First-principles data

Calculations on ScLuO3 (space group I4/mcm) with DFT (PBEsol) yield a theoretical density of 6.949 g/cm³, an avg. NN distance rNN of 2.129 angstrom, a lattice parameter a of 5.660 angstrom, a c-axis lattice parameter of 7.994 angstrom and a Sc-site bond length averaged over the 4 nearest neighbours of 2.322 angstrom. Calculations on NbZr2GeO8 (space group P-4m2) with DFT (PBEsol) yield a theoretical density of 6.109 g/cm³, an avg. NN distance rNN of 2.000 angstrom, a lattice parameter a of 3.523 angstrom, a c-axis lattice parameter of 10.43 angstrom and a Nb-site bond length averaged over the 4 nearest neighbours of 1.988 angstrom. With DFT (PBE), we obtain for Sr2FeNbO6 (space group P4/mmm) a theoretical density of 5.452 g/cm³, an avg. NN distance rNN of 2.116 angstrom, a lattice parameter a of 3.967 angstrom, a c-axis lattice parameter of 8.131 angstrom and a Fe-site bond length averaged over the 6 nearest neighbours of 2.023 angstrom. With DFT (PBE), we obtain for LaYTi2O6 (space group Pm) a theoretical density of 5.258 g/cm³, an avg. NN distance rNN of 2.060 angstrom, a lattice parameter a of 5.988 angstrom, a unit-cell parameter b of 3.536 angstrom, a c-axis lattice parameter of 6.299 angstrom and an angle between the a and c axes of the conventional cell of 96.60 degrees. In the lab, Co2Si (Pnma) shows a density of 7.28 g/cm³ (273 K). Calculations on Co2Si (space group P-62m) with DFT (PBEsol) yield a theoretical density of 7.428 g/cm³, an avg. NN distance rNN of 2.245 angstrom, a lattice parameter a of 5.747 angstrom, a c-axis lattice parameter of 3.423 angstrom and a mean first-shell distance at the Co site of 2.456 angstrom. In experiments on Yb3SnO (Pm-3m), a = 4.837 Å (diffraction). Calculations on Yb3SnO (space group Pm-3m) with DFT (PBEsol) yield a theoretical density of 10.74 g/cm³, an avg. NN distance rNN of 2.522 angstrom, a lattice parameter a of 4.658 angstrom and an Yb-site bond length averaged over the 2 nearest neighbours of 2.329 angstrom. With DFT (PBEsol), we obtain for TiCrB3 (space group Cmcm) a theoretical density of 5.136 g/cm³, an avg. NN distance rNN of 1.935 angstrom, a lattice parameter a of 3.097 angstrom, a unit-cell parameter b of 18.53 angstrom, a c-axis lattice parameter of 2.981 angstrom and a Cr-site bond length averaged over the 12 nearest neighbours of 2.310 angstrom. Calculations on MgCdZn2O4 (space group P3m1) (P3m1 chemical order, 10% hetero-pairs) with DFT (PBEsol) yield a theoretical density of 5.341 g/cm³, an avg. NN distance rNN of 2.004 angstrom, a lattice parameter a of 3.317 angstrom and a c-axis lattice parameter of 21.63 angstrom. With DFT (PBE), we obtain for Fe2CuNi5 (space group Pmmm) a theoretical density of 8.624 g/cm³, an avg. NN distance rNN of 2.495 angstrom, a lattice parameter a of 3.510 angstrom, a unit-cell parameter b of 3.579 angstrom, a c-axis lattice parameter of 7.185 angstrom and a Cu-site bond length averaged over the 12 nearest neighbours of 2.531 angstrom. Calculations on V2SeP (space group P-6m2) with DFT (PBEsol) yield a theoretical density of 6.321 g/cm³, an avg. NN distance rNN of 2.401 angstrom, a lattice parameter a of 3.184 angstrom, a c-axis lattice parameter of 6.337 angstrom and a P-site bond length averaged over the 6 nearest neighbours of 2.374 angstrom. Calculations on Ta2NbSbO10 (space group Pm) with DFT (PBE) yield a theoretical density of 6.171 g/cm³, an avg. NN distance rNN of 1.920 angstrom, a lattice parameter a of 3.893 angstrom, a unit-cell parameter b of 3.877 angstrom, a c-axis lattice parameter of 13.13 angstrom and an angle between the a and c axes of the conventional cell of 90.04 degrees. Calculations on Cs4CdPb3Br12 (space group Im-3m) (-1.2% biaxial strain in the (001) plane) with r2SCAN meta-GGA yield a theoretical density of 4.729 g/cm³, an avg. NN distance rNN of 3.094 angstrom, a minimum first-shell coordination distance d_min of Cs of 4.080 angstrom, a distance from cesium to the furthest atom in its first coordination sphere of 4.116 angstrom and a strain along the (001) plane normal of 0.467 %. Calculations on CSi3 (space group R3m) with DFT (PBEsol) yield a theoretical density of 2.793 g/cm³, an avg. NN distance rNN of 2.015 angstrom, a lattice parameter a of 3.330 angstrom, a c-axis lattice parameter of 17.88 angstrom and a C-site bond length averaged over the 4 nearest neighbours of 1.976 angstrom. Calculations on Ga5AlP6 (space group Cm) with DFT (PBE) yield a theoretical density of 3.723 g/cm³, an avg. NN distance rNN of 2.380 angstrom, a lattice parameter a of 14.44 angstrom, a unit-cell parameter b of 3.885 angstrom, a c-axis lattice parameter of 9.277 angstrom and an angle between the a and c axes of the conventional cell of 105.8 degrees. Calculations on Au4InBi (space group R3) with r2SCAN meta-GGA yield a theoretical density of 14.78 g/cm³, an avg. NN distance rNN of 2.876 angstrom, a lattice parameter a of 5.631 angstrom, a c-axis lattice parameter of 13.65 angstrom and a Bi-site bond length averaged over the 16 nearest neighbours of 3.334 angstrom. With DFT (PBEsol), we obtain for Ga2AlN2As (space group P3m1) a theoretical density of 5.218 g/cm³, an avg. NN distance rNN of 2.022 angstrom, a lattice parameter a of 3.390 angstrom, a c-axis lattice parameter of 17.23 angstrom and an As-site bond length averaged over the 4 nearest neighbours of 2.353 angstrom. Calculations on GdFeCoGe2 (space group I-4m2) with DFT (PBEsol) yield a theoretical density of 8.921 g/cm³, an avg. NN distance rNN of 2.461 angstrom, a lattice parameter a of 3.964 angstrom, a c-axis lattice parameter of 9.884 angstrom and a Gd-site bond length averaged over the 16 nearest neighbours of 3.128 angstrom. In experiments on ZnTe (P63mc), a = 4.31, c = 7.09 Å (wurtzite, 298 K). In experiments on ZnTe (F-43m), the density is 5.7 g/cm³ (300 K). With DFT (PBEsol), we obtain for hexagonal ZnTe (space group P63mc) a theoretical density of 5.766 g/cm³, an avg. NN distance rNN of 2.622 angstrom, a lattice parameter a of 4.272 angstrom, a c-axis lattice parameter of 7.033 angstrom and a Zn-site bond length averaged over the 4 nearest neighbours of 2.623 angstrom. Calculations on Sc3GaH12 (space group R-3m) with r2SCAN meta-GGA yield a theoretical density of 1.399 g/cm³, an avg. NN distance rNN of 1.852 angstrom, a lattice parameter a of 7.312 angstrom, a c-axis lattice parameter of 16.66 angstrom and a Sc-site bond length averaged over the 6 nearest neighbours of 1.952 angstrom. As measured, TiFe (Pm-3m) has a density of 6.5 g/cm³ (CsCl type) and a = 2.979 Å. With DFT (PBEsol), we obtain for TiFe (space group Pm-3m) a theoretical density of 6.968 g/cm³, an avg. NN distance rNN of 2.523 angstrom, a lattice parameter a of 2.913 angstrom and a Fe-site bond length averaged over the 12 nearest neighbours of 2.653 angstrom. With DFT (PBEsol), we obtain for TaNbAl6 (space group C2/m) (C2/m chemical order, 83% hetero-pairs) a theoretical density of 5.803 g/cm³, an avg. NN distance rNN of 2.702 angstrom, a lattice parameter a of 9.347 angstrom, a unit-cell parameter b of 11.47 angstrom, a c-axis lattice parameter of 7.650 angstrom and an angle between the a and c axes of the conventional cell of 114.2 degrees. With DFT (PBEsol), we obtain for HfSnS4 (space group P-4m2) a theoretical density of 5.658 g/cm³, an avg. NN distance rNN of 2.497 angstrom, a lattice parameter a of 4.323 angstrom, a c-axis lattice parameter of 6.682 angstrom and a Sn-site bond length averaged over the 4 nearest neighbours of 2.537 angstrom. Calculations on ScAl3N4 (space group Pmm2) with DFT (PBE) yield a theoretical density of 3.260 g/cm³, an avg. NN distance rNN of 1.932 angstrom, a lattice parameter a of 3.190 angstrom, a unit-cell parameter b of 6.457 angstrom, a c-axis lattice parameter of 4.500 angstrom and a Sc-site bond length averaged over the 4 nearest neighbours of 2.080 angstrom. Calculations on HfSiN2O (space group Cc) with DFT (PBEsol) yield a theoretical density of 5.529 g/cm³, an avg. NN distance rNN of 1.726 angstrom, a lattice parameter a of 10.04 angstrom, a unit-cell parameter b of 5.619 angstrom, a c-axis lattice parameter of 5.339 angstrom and an angle between the a and c axes of the conventional cell of 91.42 degrees.